DFT results

| compound | symmetry | system | experiment | method | remark | result |
|---|---|---|---|---|---|---|
| BaTiO3 | Amm2 | - | - | rigid-ion Morse (force field) | doubtful | E − E(P63/mmc) -29.95 meV atom⁻¹ |
| SiGe | Iba2 | +3.6% biaxial strain in the (001) plane | - | PBEsol | - | atomic volume 20.4 Å3/atom |
| MnCoB | Pnma | - | - | PET-OMat-S (machine-learned potential) | not the ground state | formation energy per atom -0.34 eV per atom |
| β-brass (CuZn) | Pm-3m | - | volume = 12.77 Å³/atom (diffraction) | PBEsol | - | atomic volume 12.4 Å3/atom |
| Ge₂SbSe₂I₃ | No. 63 | - | - | HSE06@PBE | - | calculated minimum vertical band gap 1.512 eV |
| W₃Al | No. 225 | - | - | PBE | - | DOS within ~0.2 eV of EF 0.842 states/eV per atom; ⟨vF⟩ 4.521 10⁵ m/s |
| HfSi₃C₄ | No. 156 | 6 GPa | - | PBE | - | change in cell volume -3.035 % |
| InAlSb2 | R3m | - | - | PBE+D3 | - | K0 46 GPa |
| Sb2Se3 | - | sheet | - | PBEsol | - | a-axis length 3.972 angstrom; unit cell dimension b 9.960 angstrom; mean nearest-neighbour distance 2.691 angstrom; distance between the outermost atomic planes 6.016 angstrom |
| 2H-PbI₂ | No. 164 | +1.5% (0001) biaxial strain | - | rev-vdW-DF2 | - | lowest optical phonon frequency at Γ (imaginary shown as negative) 56.66 cm⁻¹ |
| Hf3TiS8 | - | sheet, +1% biaxial strain in its plane | - | r2SCAN | - | calculated energy gap 1.03 eV |
| epsilon-FeSi | - | 16 GPa | - | PBEsol | - | lowest optical phonon frequency at Γ (imaginary shown as negative) 225.6 cm⁻¹ |